Computed values

Q: What does PBEsol give for tetragonal BaTiO$_{3}$?
A: The cell volume per atom is 12.8 Å3/atom.
In experiments on it, the volume is 12.86 Å³/atom (diffraction).

Q: What does LDA give for ordered In$_{0.5}$Al$_{0.5}$N [P3m1, No. 156] (uniaxial strain ε = +2% along [0001])?
A: The cell volume per atom is 12.8 Å3/atom.

Q: What does MEAM (force field) give for MnFe$_{2}$Co$_{2}$ [Fmmm, No. 69] (remark: doubtful: it relaxed to a cell whose proportions differ from the given one's by over 8%)?
A: The cell volume per atom is 11.5 Å3/atom.

Q: What does r2SCAN give for ordered ZnS$_{0.5}$Te$_{0.5}$ [P3m1, No. 156]?
A: The cell volume per atom is 24.0 Å3/atom.

Q: What does r2SCAN give for Ba$_{2}$ZrNbO$_{6}$ [P4/mmm, No. 123] (initialized in the P4mm phase)?
A: The cell volume per atom is 14.3 Å3/atom.

Q: What does LDA give for Fe$_{2}$B [I4/mcm, No. 140] (ferromagnetic (001) planes stacked antiferromagnetically)?
A: The cell volume per atom is 8.1 Å3/atom.
As measured, Fe2B (I4/mcm) has a volume of 9.24 Å³/atom (diffraction).

Q: What does optB88-vdW give for ordered Sn$_{0.5}$Ge$_{0.5}$S$_{0.5}$Se$_{0.5}$ [Pmc2$_{1}$, No. 26] ((001) biaxial strain, ε = -2%)?
A: The cell volume per atom is 25.4 Å3/atom.

Task: estimate the PBE result for YBi$_{2}$O$_{4}$Cl [P4/mmm, No. 123].
Answer: cell volume per atom 17.2 Å3/atom
Experiment gives it a volume of 16.46 Å³/atom (diffraction).

Q: What does PBEsol give for T′-La2CuO4 [I4/mmm] (+2.4% uniaxial strain along [110])?
A: The cell volume per atom is 14.2 Å3/atom.
Experiment gives unstrained La2CuO4 (Cmce) a volume of 13.58 Å³/atom (diffraction).

Q: What does PBEsol give for ideal beta-cristobalite GeO$_{2}$ [Fd-3m, No. 227]?
A: The cell volume per atom is 20.9 Å3/atom.
As measured, GeO2 (P42/mnm) has a volume of 9.23 Å³/atom (diffraction).

Task: estimate the PBEsol result for Li2PNO2 [Cmc21] (+1% biaxial strain in the (010) plane).
Answer: cell volume per atom 9.7 Å3/atom

Q: What does SevenNet-0+D3(BJ) (machine-learned potential) give for NaVS$_{3}$ [R3c, No. 161]?
A: The cell volume per atom is 19.5 Å3/atom.

Task: estimate the PBEsol result for VTi2NbSi8 [Amm2].
Answer: cell volume per atom 13.8 Å3/atom

Q: What does PET-OMat-S (machine-learned potential) give for Hf$_{2}$CoRu$_{3}$Si$_{4}$ [C222, No. 21]?
A: The cell volume per atom is 15.0 Å3/atom.

Task: estimate the PBEsol result for TiTa$_{2}$NbCo$_{8}$ [P3m1, No. 156].
Answer: cell volume per atom 12.1 Å3/atom

Q: What does PET-MAD-S 1.6 (machine-learned potential) give for LaRu$_{2}$Cd$_{2}$B [P4/mmm, No. 123] ((001) biaxial strain, ε = +1.5%)?
A: The cell volume per atom is 18.5 Å3/atom.

Q: What does r2SCAN give for TlSrHg$_{2}$ [Fm-3m, No. 225]?
A: The cell volume per atom is 28.0 Å3/atom.

Task: estimate the PBE+U result for K$_{6}$TiCr$_{2}$F$_{18}$ [P321, No. 150].
Answer: cell volume per atom 19.3 Å3/atom

Task: estimate the WC result for Al$_{2}$Cu [P4/mmm, No. 123].
Answer: cell volume per atom 16.0 Å3/atom
In experiments on Al2Cu (I4/mcm), the volume is 14.96 Å³/atom (diffraction).

Q: What does r2SCAN give for K$_{3}$W$_{4}$O$_{12}$ [Im-3m, No. 229] (at p = 16 GPa)?
A: The cell volume per atom is 11.7 Å3/atom.

Q: What does rev-vdW-DF2 give for Ge2Bi2Te5 [R3m]?
A: The cell volume per atom is 31.8 Å3/atom.

Task: estimate the GFN1-xTB (tight binding) result for WMo3S8 [Pmm2] (-2.4% biaxial strain in the (010) plane) (remark: doubtful: it relaxed to a cell whose proportions differ from the given one's by over 8%).
Answer: cell volume per atom 16.9 Å3/atom

Task: estimate the r2SCAN result for Ta3Nb5N8 [P3m1] (-1.5% biaxial strain in the (0001) plane).
Answer: cell volume per atom 10.6 Å3/atom

Task: estimate the PET-OMat-S (machine-learned potential) result for AgTaO$_{3}$ [Pm-3m, No. 221] ((001) biaxial strain, ε = +1.5%).
Answer: cell volume per atom 13.1 Å3/atom
Experimentally, unstrained AgTaO3 (R3c) has a volume of 12.10 Å³/atom (diffraction).